[DFT (r2SCAN)] alpha-SnS in Pnma, +3% biaxial strain in the (100) plane: lattice parameter a = 11.08 angstrom, b-axis length = 4.073 angstrom, unit-cell edge length c = 4.686 angstrom, calculated density = 4.734 g/cm3, average distance from each atom to its closest neighbor = 2.637 angstrom, shortest Sn–neighbor distance in the first coordination shell = 2.637 angstrom; vs experimental value: SnS (Pnma): a = 11.32, b = 4.05, c = 4.242 Å (diffraction, on the paper's own axes); unstrained SnS (orthorhombic, Pnma): density = 5.22 g/cm³ (298 K)
[MACE-MPA-0 (machine-learned potential)] rhombohedral CdZn4S3Se2 in No. 160: V/N = 22.8 Å³ per atom
[DFT (PBEsol)] cubic NaLi2P in No. 225: static k value = 15.2
[hybrid DFT (HSE06)] beta-Cu2HgI4, +3% [001] uniaxial strain, lateral dimensions fixed: min. optical phonon freq. at Γ (imag. as negative) = 38.45 cm-1
[DFT (r2SCAN)] orthorhombic ordered Hf0.5Zr0.5O2 in No. 65: compression modulus = 224 GPa
[DFT (PBEsol)] trigonal ScGaCu2O4 in No. 164, 1/1 SL: Hill shear modulus = 50.15 GPa, isotropic Young's modulus in the Voigt–Reuss–Hill (VRH) scheme = 135.7 GPa, highest phonon frequency at q = 0 for the cell used in the calculation = 743.8 cm-1, Poisson's ratio (Voigt–Reuss–Hill average) = 0.353, longitudinal wave speed c_L in a polycrystal = 6.401 km s⁻¹, shear sound speed (polycrystalline) = 3.052 km s⁻¹
[DFT (PBEsol)] rhombohedral SrMgSe2 in No. 160: formation enthalpy = -1.57 eV atom⁻¹
[DFT (PBEsol)] hexagonal Ag2NiSi in No. 194: V/N = 14.8 Å³ per atom
[optB88-vdW] tetragonal CoCu5 in No. 123, +0.75% [001] uniaxial strain: magnetic moment per atom = 0.26 μB/atom
[rMS-RPBEl] Ca2SeTe in P-6m2: V/N = 38.0 Å³ per atom
[DFT (r2SCAN)] hexagonal Cs2AgAuTe2 in No. 187, -0.5% [0001] uniaxial strain: theoretical bandgap = 0.00 eV
[DFT (r2SCAN)] orthorhombic RuCu3Al2 in No. 65, in the unit cell of NiCu3Al2: mean density of states in a window of roughly ±0.2 eV centred on E_F = 0.454 states/eV per atom